DFT results

Ca-Lu-Zn compound CaLuZn (space group I4mm) by HSE -> V/N 28 Å^3/atom
CdHgS2 (space group I-42d) by r²SCAN -> V/N 26 Å^3/atom
Mo-Nb-In compound MoNb6In (space group Pm-3) by HSE (remark: doubtful) -> electronic DOS in a window of about ±0.2 eV centered on the Fermi energy 0.542 states/eV per atom
Mg5S3SeTe (space group Imm2) by MS0 -> computed minimum direct band gap 2.746 eV
Mg2ZnSTe2 (space group Imm2) by GGA-PBEsol -> ΔEf -0.8 eV per atom
CdCu2SiS4 (space group Pmn21) by DD-r2SCANH -> computed minimum direct band gap 2.415 eV [experimental value: band gap = 2.45 eV (orthorhombic)]
SiH3Br (space group Cmc2_1), external pressure of 4 GPa by rVV10 -> lowest zone-center optical phonon frequency (negative if imaginary) 58.05 cm⁻¹
Ti2Co (space group I4/mcm) by PET-OMAD-S (machine-learned potential) -> V/N 14 Å^3/atom [experimental value: Ti2Co (Fd-3m): volume = 12.70 Å³/atom (diffraction)]
In2GaAsSb2 (space group P-4m2) by GGA-PBEsol -> lowest zone-center optical phonon frequency (negative if imaginary) 32.11 cm⁻¹
CaLaCu2As2 (calcium lanthanum copper arsenide) (space group P-3m1) by SevenNet-0 (machine-learned potential) (remark: without LO-TO splitting) -> highest phonon wavenumber at q = 0 (without LO–TO splitting) 169 cm⁻¹
Rh-Sn compound RhSn2 (space group I4/mcm), +2% biaxial strain parallel to (001) by MACE-MPA-0 (machine-learned potential) -> total energy per atom referenced to zero strain 11.24 meV atom⁻¹, mean in-plane stress (negative in compression) 4.310 GPa
LuWN3 (lutetium tungsten nitride) (space group P2_1/m) by GGA-PBEsol -> directional harmonic mean hole mass ⟨1/mh*⟩⁻¹ 0.692 m0, Voigt–Reuss–Hill shear modulus 44.91 GPa, Hill-averaged Young's modulus 114.8 GPa, Poisson's ratio νH in the Hill approximation 0.278, longitudinal sound velocity vl (polycrystalline) 4.003 km/s
ZnHgSeTe (space group P3m1), +3% biaxial strain in the (001) plane by rev-vdW-DF2 -> V/N 31 Å^3/atom
Ti-Au-Zn compound TiAuZn4 (space group P6/mmm), at the lattice parameters of ZrAuZn4 by GGA-PBEsol -> phonon resistivity ρph perpendicular to c at room temperature 34.01 μΩ cm, c-axis resistivity due to electron-phonon scattering at room temperature 20.86 μΩ cm, electron-phonon coupling strength λ 0.479, electron mean free path at room temperature 4.560 nm
CsKH2I4 (space group I422) by MS2 (remark: doubtful: it includes the strain energy of another functional's geometry) -> ΔEf -0.9 eV per atom
InAl3P2As2 (space group P-4m2), +2% [110] uniaxial strain by HSE -> computed band gap 2.0 eV
Mg3Zn2S3Se2 (space group R3m), -2.25% uniaxial strain along [1-100] by SevenNet-0 (machine-learned potential) -> total energy per atom referenced to zero strain 2.271 meV atom⁻¹, axial stress under uniaxial loading (tensile positive) -1.357 GPa
CdMn2TiO6 (space group R3), on the lattice of CdMn2SnO6 by PBEsol+U -> net magnetization 0.8 Bohr magnetons per atom
Al2Si2O7 (space group C2/m), at the lattice parameters of Sc2Si2O7 by DFT-LDA -> computed minimum direct band gap 3.699 eV
Al4P2AsSb (space group Pmm2) by HSE -> ω_max(Γ) of the simulation cell 407.5 cm⁻¹
Ti4PtZn (space group P4/mmm) by r²SCAN -> ρ0λ along c 26.77 10⁻¹⁶ Ω m²
Pt-Rh-Cu-Al compound PtRh3Cu2Al6 (space group I4mm) by r2SCAN+SOC -> ΔEf -0.8 eV per atom
YGaGe2 (yttrium gallium germanide) (space group P4/mmm) by HSE -> ΔEf -0.5 eV per atom
Mn-Cu-Al compound MnCuAl (space group P4/nmm) by GGA-PBEsol -> lowest zone-center optical phonon frequency (negative if imaginary) 141.4 cm⁻¹